| Formula | Symmetry | System | Functional | Remark | Result | lab value |
|---|---|---|---|---|---|---|
| rhombohedral cadmium metastannate | - | ε_[1-100] = -2.4%, uniaxial | GW (G0W0@HSE06) | - | computed E_gap 3.15 eV | unstrained CdSnO3 (ilmenite, R-3): band gap 3.07 eV |
| BaPd2Ga | Pmmn | - | TM | doubtful: it includes the strain energy of another functional's geometry | ΔH_f -0.62 eV/atom | - |
| β-lithium nitride | - | under +1.5% shear between [11-20] and [1-100] | GGA-PBEsol | - | harmonic mean of the directional hole effective masses 1.137 m_e; strain energy E_s 0.247 meV/atom; shear stress σ_s 0.612 GPa | - |
| InHf5N4 | C2/m | - | r²SCAN | - | density of electronic states g(E) within roughly 0.2 eV on either side of the Fermi level 0.559 states/eV per atom | - |
| Ga4SSeTe4 | R3m | - | HSE | - | computed E_gap 0.00 eV | - |
| monoclinic Na₂ScCoO₄ | No. 10 | - | HSE | - | computed E_gap 3.76 eV | - |
| tetragonal Sr₂CrTaO₆ | No. 87 | - | r²SCAN | not the ground state | volume per atom 12.3 Å^3/atom | - |
| tetragonal Nb₈Au | No. 139 | - | vdW-DF-C09 | - | density of electronic states g(E) within roughly 0.2 eV on either side of the Fermi level 0.903 states/eV per atom | - |
| monoclinic C₂H₆Cd | No. 14 | under 1 GPa pressure | vdW-DF | - | computed E_gap 4.00 eV | - |
| monoclinic iridium monosilicide | No. 14 | (001)-plane biaxial strain: +2.4% | PET-OMat-S (machine-learned potential) | - | volume per atom 14.4 Å^3/atom | unstrained IrSi (Pnma): volume 13.99 Å³/atom (diffraction) |
| trigonal BaMnOsO₆ | No. 149 | (0001)-plane biaxial strain: -3% | GGA-PBEsol | doubtful | volume per atom 13.8 Å^3/atom | - |
| trigonal CaIrAlO₆ | No. 163 | - | LDA | - | computed E_gap 0.00 eV | - |
| tetragonal MoPt₅Cu₄ | No. 123 | - | r²SCAN | - | density of electronic states g(E) within roughly 0.2 eV on either side of the Fermi level 0.697 states/eV per atom; polycrystalline shear modulus in the Voigt-Reuss-Hill approximation 84.92 GPa; E_VRH 226.2 GPa; elastic modulus C11 371.6 GPa; elastic modulus C12 136.1 GPa; elastic modulus C13 189.4 GPa | - |
| tetragonal Mo₈Ni | No. 139 | in the unit cell of V₈Ni | r²SCAN | - | density of electronic states g(E) within roughly 0.2 eV on either side of the Fermi level 0.868 states/eV per atom | - |
| tetragonal MnFePd₂Ni₄ | No. 123 | (001)-plane biaxial strain: +0.5% | optB88-vdW | - | net magnetic moment μ 1.20 μB per atom | - |
| C6H8N3S5Re | P-1 | - | LDA | - | effective mass of electrons 2.10 m_e | - |